## MoW (Pmmm, orthorhombic), point defect Zr_W (next to 4 Mo and 4 W), doped with 6.25% zirconium
DFT-PBEsol results
unit-cell parameter a: 3.154 Å
b: 4.452 Å
unit-cell parameter c: 8.921 Å
doped-site bond distance d_avg, averaged over the 8 nearest neighbours: 2.770 Å
per-atom volume change ΔV/V_0: 0.789 %

## FeNi (R-3m, rhombohedral), (10-11) face, 6.4 Å thick film
DFT (r2SCAN) results
D(E) averaged from about 0.2 eV below to about 0.2 eV above E_F: 0.835 states/eV per atom
degree of spin polarisation around E_F: -66.86 %
largest atomic spin magnetic moment: 2.935 μB

## CdZnTe2 (R3m), B substituting for Zn, 1 in 7
DFT-PBE results
remark: doubtful
substitution energy E_sub: 3.36 eV

## α-cristobalite silicon dioxide (P43212, tetragonal), (0 0 1) face, 8.8 Å thick film
HSE06@PBE results
calculated energy gap: 5.48 eV
measured: bulk SiO2 (quartz, P3121): band gap 9.0 eV (approximate)

## GaMn3 (P63/mmc, hexagonal), (0001) face, 4.0 Å thick film
DFT (LDA) results
workfunction: 5.17 eV

## boron nitride (BN) (F-43m, cubic), (1 1 0) face, 7.7 Å thick film
revTPSS results
calculated minimum vertical band gap: 3.175 eV
measured: BN (hexagonal (layered), P63/mmc): smallest direct gap 6.42 eV (film, 300 K, photocurrent excitation spectroscopy)

## C5NbTa2V2 (Immm, orthorhombic), (0 1 0) face, 8.8 Å thick film
DFT-PBE results
workfunction: 3.81 eV

## lanthanum copper oxysulfide (LaCuOS) (P4/nmm, tetragonal)
MACE-MPA-0 (machine-learned potential) results
E_f: -2.13 eV/atom

## CoRh (R-3m, rhombohedral), (10-10) face, 6.1 Å thick film
DFT-PBE results
surface energy per unit area: 2.18 J m-2

## AlIn3S6 (R3, rhombohedral), point defect Sn_Al, site fraction 1/4
DFT (r2SCAN) results
remark: doubtful
total magnetic moment per cell: 0.926 μB
largest atomic spin magnetic moment: 0.165 μB

## GeSb2Se2Te2 (R3m, rhombohedral), point defect V_Te^{0} (3-fold site), 28-site supercell, all Δμ = 0 relative to the elemental phases
PET-OMat-S (machine-learned potential) results
remark: doubtful: it includes the strain energy of another functional's geometry
ΔE_f: 1.23 eV

## GeSi3Sn2 (Imm2, orthorhombic), (1 0 0) face, 8.2 Å thick hydrogen-passivated film
HSE06@PBE results
electron affinity χ: 3.32 eV

## CdMnTe2 (P-3m1, trigonal)
HSEsol results
largest atomic spin magnetic moment: 4.473 μB

## O8SiSn3 (Cmmm, orthorhombic), point defect V_O^{0} (next to 3 Sn), 24-site supercell, all Δμ = 0 relative to the elemental phases
SevenNet-l3i5+D3(BJ) (machine-learned potential) results
ΔE_f: 4.42 eV

## O8Sn3Zn2 (P63mc, hexagonal), point defect In_Zn (6-fold site), site fraction 1/4
DFT-PBE results
substitution energy E_sub: 0.09 eV

## nickel monosilicide (NiSi) (Pmmn, orthorhombic), (0 1 0) face, 9.8 Å thick film
PW91 results
calculated energy gap: 0.00 eV
measured: bulk NiSi (Pnma): band gap 0 eV (metallic, no gap)

## AsNbSi (P4/nmm, tetragonal), (1 0 0) face, 7.0 Å thick film
DFT-PBEsol results
average nearest-neighbor distance: 2.557 Å
vertical distance between the film's topmost and bottommost nuclei: 5.200 Å
minimum atomic pair distance r_min: 2.433 Å

## SnGeO4 (Cmmm)
DFT-PBE results
calculated energy gap: 0.71 eV

## zinc-blende indium(III) arsenide, point defect Cu_i^{0}, calculated in a cell of 32 atoms
DFT-PBEsol results
greatest distance moved by any host atom: 0.044 Å

## HfSi4Ti (Amm2, orthorhombic), point defect V_Ti^{0}, 30-site supercell, all Δμ = 0 relative to the elemental phases
MACE-MPA-0 (machine-learned potential) results
ΔE_f: 3.29 eV

## Ge2LaScSi2 (P2, monoclinic)
DFT (r2SCAN) results
D(E) averaged from about 0.4 eV below to about 0.4 eV above E_F: 0.413 states/eV per atom

## Ba2PbS4Sn (P21, monoclinic)
DFT (r2SCAN) results
ρ: 5.009 g/cc
average nearest-neighbor distance: 2.747 Å
unit-cell parameter a: 6.192 Å
b: 12.43 Å
unit-cell parameter c: 6.302 Å
lattice angle β of the conventional cell: 95.11 degrees

## matlockite ClFPb, point defect I_Cl, site fraction 1/8
DFT-PBEsol results
calculated largest energy gap near the Fermi level: 2.868 eV
calculated energy separation between the highest filled and lowest empty states: 2.868 eV
measured: undoped ClFPb (P4/nmm): band gap 5.2 eV (single crystal, reflection spectroscopy)

## calcium subnitride (Ca2N) (R-3m, rhombohedral), (11-20) face, 5.3 Å thick film
DFT-PBE results
D(E) averaged from about 0.2 eV below to about 0.2 eV above E_F: 0.613 states/eV per atom

## MgF2 (Imma), neutral F vacancy (3-fold site), 24-atom cell
HSE06@PBE results
calculated largest energy gap near the Fermi level: 6.415 eV
calculated energy separation between the highest filled and lowest empty states: 1.297 eV
total magnetic moment per cell: 1 μB
largest atomic spin magnetic moment: 0.034 μB
measured: undoped MgF2 (P42/mnm): optical gap 11.8 eV (single crystal)

## In, (0001) film, about 14 Å thick, with Ge for the outermost In
DFT-PBE results
remark: doubtful
D(E) averaged from about 0.2 eV below to about 0.2 eV above E_F: 0.516 states/eV per atom

## HfPdBi (I4mm)
DFT-PBE results
elastic stiffness c13: 67.89 GPa
elastic stiffness c33: 94.08 GPa
elastic stiffness c44: 24.81 GPa
ν (Hill average): 0.366
aggregate compressional wave velocity V_P: 3.106 km s⁻¹
speed of sound (shear waves, polycrystal): 1.426 km s⁻¹

## C3Si2Sn (P3m1, trigonal), point defect B_C (next to 1 Si and 3 Sn), site fraction 1/12
DFT-PBEsol results
unit-cell parameter a: 3.239 Å
unit-cell parameter c: 8.099 Å
doped-site bond distance d_avg, averaged over the 4 nearest neighbours: 2.068 Å
per-atom volume change ΔV/V_0: 0.977 %

## AlPt, (110)-oriented slab, thickness of about 13 Å, with substitution of the outermost Al by Ge
PBE+rVV10L results
D(E) averaged from about 0.2 eV below to about 0.2 eV above E_F: 0.389 states/eV per atom

## Au3AgIn (P3m1), (11-20) surface, 6.9 Å film
PBE+D3(BJ) results
remark: doubtful
D(E) averaged from about 0.2 eV below to about 0.2 eV above E_F: 0.404 states/eV per atom

## antiperovskite AlCTi3, point defect Ge_Al, site fraction 1/8
DFT-PBEsol results
unit-cell parameter a: 4.136 Å
doped-site bond distance d_avg, averaged over the 12 nearest neighbours: 2.899 Å
per-atom volume change ΔV/V_0: -0.347 %

## HfO4W (Pmn21, orthorhombic)
DFT (r2SCAN) results
remark: doubtful: it includes the strain energy of another functional's geometry
E_f: -2.73 eV/atom